Computed values

Within DFT-r2SCAN, cubic perovskite barium zirconate (treated as non-magnetic) is found to have an energy of formation of -3.60 eV/atom. As measured, BaZrO3 (Pm-3m) has a formation enthalpy of -1779.5 kJ/mol (298 K). UO$_2$(ClO$_4$)$_2$ (P$\bar{1}$) was studied in r2SCAN+rVV10, where its bulk modulus equals 25 GPa. the (110) CsCuZrS$_3$ surface (Cmcm) was studied in DFT-r2SCAN, where its surface energy equals 0.48 J/m2. Nb$_2$MoC$_3$ (P$\bar{3}$m1) was studied in DFT-r2SCAN, where its shear modulus equals 199 GPa and its Young's modulus equals 496 GPa. the (210) LiCuAl$_2$ surface (Fm$\bar{3}$m) was studied in DFT-r2SCAN, where its surface energy equals 0.84 J/m2. Ni(BF$_4$)F (P4/n) was studied in r2SCAN+U+rVV10, where its volume equals 10.6 Å³/atom. Within DFT-r2SCAN, titanium nitride (P6$_3$/mmc) is found to have a density of 5.35 g/cm³, a cohesive energy of 6.61 eV/atom and a states at Fermi level of 0.375 per eV per atom. In experiments on TiN (cubic, Fm-3m), the density is 5.4 g/cm³ (293 K). In experiments on TiN (rock-salt, Fm-3m), the cohesive energy is 6.7 eV per atom. RbPt8Si8 (P422) was studied in DFT-r2SCAN, where its calculated band gap equals 0.00 eV. Within DFT-PBEsol, CsB$_3$H (I4/mmm) is found to have an energy of formation of -0.23 eV/atom. Within DFT-r2SCAN, LaAlI$_6$ (P$\bar{1}$) is found to have a density of 3.90 g/cm³, an energy above competing phases of 9 meV/atom and a cohesive energy of 3.16 eV/atom. Within DFT-HSE06, Ca2NbO4F (Pnma) is found to have a net moment of 0.00 μB/atom. Within DFT-HSE06, ordered Na$_{0.75}$Li$_{0.25}$F (Pm$\bar{3}$m) is found to have a calculated band gap of 8.99 eV. Within r2SCAN+rVV10, ScPd$_2$ (P6$_2$22) is found to have a shear modulus of 26 GPa and a Young's modulus of 73 GPa. Co$_2$SiP (C2/m) was studied in DFT-r2SCAN, where its adsorption energy of H2O by r2SCAN equals -0.44 eV and its adsorption energy of H2O less that of NH3 by r2SCAN equals 0.40 eV. A neutral N vacancy in NdYN2 (Pna21) was studied in DFT-r2SCAN (remark: 4f moments left out), where its change of the net moment by a vacancy equals 0.00 μB. the (001) SrLa$_2$Sb$_2$Se$_3$ surface (P4/nmm) (slab: large) was studied in BEEF-vdW, on RPBE's structures, where its adsorption energy of O by BEEF-vdW equals 0.66 eV. Within r2SCAN+rVV10, CsY8Zr2Co2Ni6Bi8Te4 (Pm) is found to have a density of 7.43 g/cm³, an energy above competing phases of 61 meV/atom, a cohesive energy of 4.65 eV/atom and a states at Fermi level of 0.10 per eV per atom. α-SnSe (Pnma) was studied in DFT-HSE06, where its calculated band gap equals 0.94 eV. When it is measured, the band gap is 0.9 eV (orthorhombic GeS type). Within DFT-r2SCAN, the (010) ZrSn$_3$O$_8$ surface (Cmmm) is found to have an ionization energy of 7.67 eV. Within r2SCAN+rVV10, the V$_{Er}$ (q = 0) defect in Er$_3$NiRhSi$_4$ (P$\bar{6}$) (remark: 4f moments left out) is found to have a change of the net moment by a vacancy of 0.00 μB. BiSeO$_4$ (P$\bar{1}$) was studied in HSE06+D3, where its calculated least direct gap equals 4.33 eV, its calculated band gap with spin-orbit coupling equals 3.66 eV, its density equals 6.53 g/cm³ and its energy above competing phases equals 145 meV/atom. Within DFT-r2SCAN, Cs3Ti8O16 (C2/m) (remark: with most of the surface rearranged) is found to have an elongation of the equilibrium shape of 1.33, a flatness of the equilibrium shape of 2.15, a share of the equilibrium shape on its main form of face of 45 %, a mean surface energy of the equilibrium shape of 0.54 J/m², a formation energy of a 5 nm particle of -3.016 eV per atom and a sphericity of the equilibrium shape of 0.78. Interstitial H in LaNi4Ru (Cmmm) was studied in DFT-r2SCAN, where its binding energy of one added H atom equals 0.10 eV, its volume that one added H atom takes up equals -0.5 Å³, its change of the cell's net moment with one H atom added equals -1.49 μB and its net moment lost on adding one H atom equals 1.49 μB. Within r2SCAN+rVV10, ordered Ge$_{0.125}$Si$_{0.875}$C (P3m1) is found to have an energy of formation of -0.23 eV/atom.